Computed values

crystal; theory; volume [Å³/atom]; measured
zincblende CdSe; hybrid DFT (HSE06); 29; CdSe (P63mc): volume 28.05 Å³/atom (diffraction)